{"compound": "MnCoFe2Al8", "space_group": "P4/mmm, no. 123", "system": "superlattice with a 1 + 1 repeat", "method": "LDA", "magnetization M [μB per atom]": 0.10}
{"compound": "Co4Ag2AlSn", "space_group": "P4/mmm", "system": "2 + 2 superlattice", "method": "GGA-PBEsol", "magnetization M [μB per atom]": 0.37}
{"compound": "Au2NiRhO4", "space_group": "R-3m, no. 166", "system": "superlattice with a 1 + 1 repeat", "method": "r²SCAN", "remark": "doubtful: two programs disagree under PBEsol", "magnetization M [μB per atom]": 0.13}
{"compound": "NaTmSe2", "space_group": "R-3m, no. 166", "method": "PBEsol+SOC", "magnetization M [μB per atom]": 0.41}
{"compound": "Fe2ZnSi", "space_group": "P4/mmm, no. 123", "method": "r²SCAN", "magnetization M [μB per atom]": 0.99}
{"compound": "TaCoNiAl", "space_group": "P3m1, no. 156", "system": "superlattice with a 3 + 3 repeat", "method": "GGA-PBEsol", "magnetization M [μB per atom]": 0.21}
{"compound": "GdTaO4", "space_group": "P2/c", "method": "r²SCAN", "magnetization M [μB per atom]": 1.17, "experiment": "GdTaO4 (C2/c): saturation moment per atom 1.147 μB (powder, saturating magnetisation at 2 K and 9 T)"}
{"compound": "Sc3Ru2Fe", "space_group": "Cmmm, no. 65", "method": "GGA-PBEsol", "magnetization M [μB per atom]": 0.27}
{"compound": "MgCdCo2Ni2In2", "space_group": "P-4m2", "system": "1 + 1 superlattice", "method": "WC", "magnetization M [μB per atom]": 0.11}
{"compound": "Mn2Cu5Ni5", "space_group": "Pmm2", "system": "1 + 1 superlattice", "method": "HISS", "remark": "not the ground state", "magnetization M [μB per atom]": 1.08}
{"compound": "CrHfCN", "space_group": "Pmma, no. 51", "system": "superlattice with a 2 + 2 repeat", "method": "r2SCAN+rVV10", "magnetization M [μB per atom]": 0.65}
{"compound": "Ag2AlFeCl6I2", "space_group": "P1, no. 1", "system": "superlattice with a 1 + 1 repeat", "method": "DD-RSH-CAM", "magnetization M [μB per atom]": 0.42}
{"compound": "MnPd2Pt2Ni3", "space_group": "P4/nmm, no. 129", "system": "superlattice with a 2 + 2 repeat", "method": "r²SCAN", "magnetization M [μB per atom]": 0.96}
{"compound": "CrCu3", "space_group": "Pm-3m, no. 221", "method": "r²SCAN", "remark": "not the ground state", "magnetization M [μB per atom]": 1.09}
{"compound": "TiAg", "space_group": "Pmma, no. 51", "method": "LDA", "remark": "doubtful: the result may owe much to the strain of another method's geometry", "magnetization M [μB per atom]": 0.36}
{"compound": "HfFeZn2Ag2", "space_group": "Imm2", "system": "1 + 1 superlattice", "method": "r²SCAN", "magnetization M [μB per atom]": 0.32}